Simulation summary

Sr₂MgReO₆ [#225] by r2SCAN → density of states within about 0.2 eV of the Fermi level 0.337 states/eV per atom, spin polarisation near the Fermi level 99.61 %, largest spin moment on one atom 0.475 μB
Pb₅HgSTe₅ [#8] by PBEsol → energy of formation -0.23 eV per atom
Ga₃NAs₂ [#119] by PBEsol (remark: without LO-TO splitting) → top optical phonon 435 cm⁻¹
InGa₂Al₃N₆ [#156], under uniaxial strain of -1% in the [0001] direction by PET-MAD-S 1.6+D3(BJ) (machine-learned potential) → volume 11.4 Å³ per atom
orthorhombic TiNiSi [#62], +1% isotropic strain within the (001) plane by PBE → theoretical band gap 0.00 eV
Li2BiAsSnS6 [P3] by LDA → hole mass (harmonic mean over directions) 1.089 m_e
In₂GaP₃ [#44] by LDA → shear modulus (Hill average) 39.50 GPa, Young's modulus (Hill average) 101.1 GPa, Poisson's ratio (Hill average) 0.279, Vickers hardness (empirical estimate) 5.964 GPa, longitudinal speed of sound in a polycrystal 5.224 km/s
LaHfNO₂ [#51] by PW91 (remark: doubtful: it includes the strain energy of another functional's geometry) → energy of formation -2.87 eV per atom
Zn₄Se₂TeS [#38] by PBEsol → energy relative to the I-42m order 22.13 meV/atom
yttrium oxide iodide [#129] by GW (G0W0@PBE) → theoretical band gap 5.03 eV
NiCu2Al [R3m] by MACE-MPA-0 (machine-learned potential) → energy of formation -0.11 eV per atom
MnZrO₂Br₂ [#25] by vdW-DF-cx (remark: doubtful) → mean electron mass 1.60 electron masses
HCrO₂ [#6] by RPBE → largest spin moment on one atom 2.734 μB
β′-ZnAg by PBEsol → elastic constant C44 67.48 GPa, Poisson's ratio (Hill average) 0.388 [lab value: C44 = 54.8 GPa (ultrasonic pulse-echo data of Matsuo 1980)]
MnFePd₃Ni₃ [#115] by PBEsol → lattice constant a 3.679 Å, lattice constant c 7.404 Å, density 10.04 g/cm³, mean distance to the nearest neighbour 2.547 Å, shortest distance from Mn to its first shell of neighbours 2.601 Å, longest distance from Mn to its first shell of neighbours 2.699 Å
cubic perovskite cesium cadmium tribromide [#221] by LDA → shear modulus (Hill average) 15.66 GPa, Young's modulus (Hill average) 40.71 GPa, elastic constant C11 64.26 GPa, elastic constant C12 18.71 GPa, elastic constant C44 12.14 GPa [lab value: CsCdBr3 (P63/mmc): shear modulus = 7.7 GPa (G66, approximate)]
YScGaN₃ [#156], -2.4% isotropic strain within the (0001) plane by SevenNet-l3i5 (machine-learned potential) → volume 11.7 Å³ per atom
TaNb₃CO₃ [#160], same cell size and shape as TaNb₃CN₃ by PBEsol → density of states within about 0.2 eV of the Fermi level 0.553 states/eV per atom
zinc germanium dinitride [#156] by PBE → energy of formation -0.12 eV per atom
ordered Hf₀.₅Zr₀.₅O₂ [#65], -1.5% isotropic strain within the (001) plane by PET-OMat-S (machine-learned potential) → energy relative to the unstrained cell 6.223 meV/atom, mean in-plane stress, positive in tension -5.247 GPa
ZnGeO₂ [#8] by rev-vdW-DF2 → theoretical band gap 2.14 eV
BiNiO3 [R3c] by PET-OMAD-S (machine-learned potential) → elastic constant C44 50.69 GPa, Poisson's ratio (Hill average) 0.345, longitudinal speed of sound in a polycrystal 4.662 km/s, transverse speed of sound in a polycrystal 2.269 km/s, elastic Debye temperature 340.2 K
ordered Ti₀.₅Zr₀.₅S₂ [#156], under uniaxial strain of -1.5% in the [112̄0] direction by PET-MAD-S 1.6+D3(BJ) (machine-learned potential) → lowest optical phonon at the zone centre (negative if imaginary) 22.53 cm⁻¹
Ti2Hf3Nb2C7 [Imm2], at 5 GPa by PBEsol → volume 11.0 Å³ per atom